Simulation summary

At the r²SCAN level, BaTiTe3 (P63/mmc) (+1% biaxial strain in the (0001) plane) shows a strain component in the direction normal to (0001) of -0.572 %.
According to DFT-LDA, zinc-blende CdTe (F-43m) has a calculated VBM–CBM gap of 0.63 eV. As measured, CdTe (F-43m) has a band gap of 1.5 eV (sphalerite, at Γ).
At the GGA-PBEsol level, YRh3C (Pm-3m) (+3% uniaxial strain along [111], other dimensions held) shows a mean NN distance of 2.248 angstrom, a minimum distance from Rh to its nearest neighbors of 2.082 angstrom and a longest center-to-vertex distance in the Rh coordination polyhedron of 2.082 angstrom.
At the GGA-PBE level, Sc₅In₂N₇ (No. 12) (C2/m site ordering, fraction of unlike pairs = 38%) (remark: doubtful) shows an average high-frequency dielectric constant of 9.612.
At the SCAN level, a sheet of In₂Sb₂S₃Te₃ (remark: doubtful) shows an E_vac − E_VBM of 5.12 eV.
At the rSCAN level, Y₄PO₄Cl (No. 10) (remark: doubtful: it includes the strain energy of another functional's geometry) shows an enthalpy of formation of -3.36 eV per atom.
At the r²SCAN level, TiTa₂NbC₄ (No. 12) (ε_[100] = -1%, uniaxial) shows a cell parameter a of 10.31 angstrom, a b of 3.151 angstrom, a length of lattice vector c of 5.450 angstrom, a theoretical density of 10.49 g/cm^3, a mean NN distance of 2.200 angstrom and a minimum distance from C to its nearest neighbors of 2.191 angstrom.
According to GGA-PBEsol, ordered Hf₀.₄Zr₀.₆N (No. 166) (ε_[11̄00] = +1.2%, uniaxial) has a cell parameter a of 3.224 angstrom, a length of lattice vector c of 39.22 angstrom, a theoretical density of 9.963 g/cm^3, a mean NN distance of 2.249 angstrom, a minimum distance from N to its nearest neighbors of 2.230 angstrom and a longest center-to-vertex distance in the N coordination polyhedron of 2.311 angstrom.
According to GGA-PBE, TaVCSi (No. 160) (P = 15 GPa) has a volume change of -6.631 %.
According to GGA-PBEsol, a sheet of Hf2VS6 (remark: doubtful) has a net magnetic moment μ of 0.11 μB/atom.
According to SevenNet-l3i5 (machine-learned potential), Li₂TaSbO₆ (No. 83) (remark: without LO-TO splitting) has a top zone-centre optical mode of 831 cm^-1.
According to r²SCAN, MgZnO2 (Cm) (-1.2% uniaxial strain along [010]) (remark: doubtful) has a hole effective mass (harmonic mean over directions) of 0.995 m_e.
According to r²SCAN, Ba₂LaSbO₆ (No. 148) (ε_biax = +2% in the (0001) plane, all other strains zero) (remark: without LO-TO splitting) has a top zone-centre optical mode of 682 cm^-1.
At the GGA-PBE level, Mg₂CdZnO₄ (No. 123) ((100) plane strained biaxially by -1.5%) (remark: doubtful: the gap is so narrow that the bands may be crossed or inverted) shows a calculated VBM–CBM gap of 0.09 eV.
According to GGA-PBEsol, TaN (No. 186) has a V/N of 12.8 A^3/atom. In the lab, TaN (P6/mmm) shows a volume of 11.31 Å³/atom (diffraction).
According to PET-OMAD-S (machine-learned potential), Na₃SbS₃ (No. 161) has an elastic stiffness c44 of 17.30 GPa, a Voigt-Reuss-Hill Poisson ratio ν_VRH of 0.246, a longitudinal sound velocity vl (polycrystalline) of 3.964 km/s, a polycrystalline shear wave velocity of 2.300 km/s and an elastic-constant Debye temperature TD of 269.3 K.